DFT results

- ZrS2 [I41/amd]: PET-MAD-S 1.6+D3(BJ) (machine-learned potential) V/N 23.2 Å³/atom
- ordered AuIn0.5Al1.5 [Fmm2, orthorhombic]: MACE-MPA-0 (machine-learned potential) V/N 19.0 Å³/atom
- Ti3Zn [Pm-3m]: MACE-MPA-0 (machine-learned potential) V/N 16.2 Å³/atom
- NiSbSe4 [P2/m]: revPBE V/N 23.2 Å³/atom
- NaCl-type copper(I) bromide: GGA-PBEsol V/N 18.2 Å³/atom [measured: CuBr (F-43m): volume 23.03 Å³/atom (diffraction)]
- Ti3Mo4 [C2/m, monoclinic]: r²SCAN V/N 15.9 Å³/atom
- RuPdNi2Ge4 [Pm], -0.75% biaxial strain in the (001) plane: GGA-PBEsol V/N 14.1 Å³/atom
- Sr2CoWS6 [Fm-3m]: PET-OMat-S (machine-learned potential) V/N 21.0 Å³/atom
- PNbO4 [Cmmm, orthorhombic]: r²SCAN V/N 9.5 Å³/atom
- ZrPtS2Se2 [C2/m], +1% biaxial strain in the (100) plane: CHGNet 0.3.0+D3(BJ) (machine-learned potential) V/N 20.4 Å³/atom
- ScMnCo [Imma, orthorhombic]: GGA-PBEsol (remark: not the ground state) V/N 13.2 Å³/atom
- AlB7N8 [Cmm2, orthorhombic]: GFN1-xTB (tight binding) V/N 10.2 Å³/atom